orthorhombic NiPtB₂ (Pmn2₁) by r2SCAN meta-GGA => average volume per atom 10 Å3/atom
trigonal In₃NAsSb (P3m1), +0.5% uniaxial strain along [1-100] by r2SCAN meta-GGA => average volume per atom 26 Å3/atom
rhombohedral ordered In₀.₇₅Ga₀.₂₅P₀.₇₅Sb₀.₂₅ (R3m) by PET-OMat-S (machine-learned potential) => average volume per atom 27 Å3/atom
orthorhombic Ni₂Fe₃MnGe₂ (Fmmm) by DFT (PBEsol) => average volume per atom 11 Å3/atom
Hf2CdC (R-3m) by SCAN+rVV10 => average volume per atom 17 Å3/atom
Pt3Cu2 (R-3m), at 12 GPa by PET-OMat-S (machine-learned potential) => average volume per atom 14 Å3/atom
La4PdAg3 (P4/mmm) by r2SCAN meta-GGA => average volume per atom 27 Å3/atom
rhombohedral In₂MgSiO₆ (R3̄) by r2SCAN+rVV10 => average volume per atom 10 Å3/atom
tetragonal Zn₂ZrY (P4/mmm) by vdW-DF => average volume per atom 21 Å3/atom
tetragonal ordered Sc₀.₆Al₀.₄N (I4/mmm) by DFT (PBEsol) => average volume per atom 10 Å3/atom
tetragonal SnCu₃Te₄ (I4̄2m) by r2SCAN meta-GGA => average volume per atom 28 Å3/atom
LiGaSe2 (P-4m2) by HSE06 hybrid DFT => average volume per atom 23 Å3/atom; vs experiment: LiGaSe2 (Pna21): volume 22.98 Å³/atom (diffraction)